DFT results

Th3Fe [Cmcm]
functional: DFT (LDA)
V/N: 24.3 Å3/atom

CsOsTeO6 [P-4m2]
functional: r2SCAN+rVV10
V/N: 14.6 Å3/atom

RbCu2As4 [Fddd]
functional: r2SCAN+rVV10
V/N: 21.8 Å3/atom

BaVCl3 [P21/m]
functional: r2SCAN+U+rVV10
V/N: 25.2 Å3/atom

K2Ti6O12Se [C2/m]
functional: r2SCAN+rVV10
V/N: 14.4 Å3/atom

thallium antimony ditelluride [R-3m]
functional: rev-vdW-DF2
V/N: 33.8 Å3/atom
expt.: volume 32.93 Å³/atom (diffraction)

LuScAg2Si2 [P-6m2]
functional: DFT-r2SCAN
V/N: 18.6 Å3/atom

UPt2Au2 [I4/mmm]
functional: DFT-r2SCAN
V/N: 18.6 Å3/atom

Ti2MnH6 [Fm-3m]
functional: DFT-r2SCAN
V/N: 6.7 Å3/atom

SrLaCrTaO6 [P21]
functional: DFT-r2SCAN
V/N: 13.2 Å3/atom

ZrNiBe2 [R-3m]
functional: DFT-r2SCAN
V/N: 12.1 Å3/atom

cobalt phosphosulphide [Pca21]
functional: DFT-PBE
V/N: 13.2 Å3/atom

Cu3Ge3Si5As9 [Pmm2]
functional: DFT-r2SCAN
V/N: 21.1 Å3/atom

VAu3 [Pm-3m]
functional: DFT-PBE
V/N: 17.5 Å3/atom

MnZr2N3 [Immm]
functional: DFT-r2SCAN
V/N: 11.1 Å3/atom

AgTcO4 [I41/amd]
functional: DFT-r2SCAN
V/N: 15.4 Å3/atom
expt.: AgTcO4 (I41/a): volume 13.84 Å³/atom (100 K, diffraction)

CdPd2F6 [P21/c]
functional: DFT-r2SCAN
V/N: 14.4 Å3/atom

KCo2O3 [P21]
functional: r2SCAN+U+rVV10
V/N: 13.8 Å3/atom

CoNi2Be5 [P4/mmm]
functional: DFT-r2SCAN
V/N: 8.4 Å3/atom

AlHTe [R-3]
functional: DFT-r2SCAN
V/N: 25.4 Å3/atom

copper trifluoride [R-3c]
functional: DFT-HSE06
V/N: 11.4 Å3/atom

HfCo3Ni2 [P6/mmm]
functional: DFT-PBE
V/N: 12.8 Å3/atom

CsLa3O4F2 [P-3m1]
functional: DFT-HSE06
V/N: 18.7 Å3/atom

AgNiF3 [R-3c]
functional: r2SCAN+U
V/N: 12.2 Å3/atom

ordered K0.5Li0.5YSe2 [Cmcm]
functional: r2SCAN+rVV10
V/N: 25.8 Å3/atom

KCr3Se3 [P63/m]
functional: DFT-PBE
V/N: 21.4 Å3/atom

Ce3Sc2Zr2Cu3 [P4/mmm]
functional: DFT-PBE
V/N: 20.7 Å3/atom

Ge5Sb2Te5 [P3m1]
functional: r2SCAN+D4
V/N: 28.5 Å3/atom

GdYb2Mg2 [I4/mmm]
functional: DFT-PBE
V/N: 30.1 Å3/atom

ordered FeAs0.75P0.25 [Pm]
functional: DFT-r2SCAN
V/N: 13.3 Å3/atom

Sr2CuPtO5 [Cmmm]
functional: DFT-r2SCAN
V/N: 13.1 Å3/atom

rubidium dichloroiodate [Pa-3]
functional: DFT-r2SCAN
V/N: 36.2 Å3/atom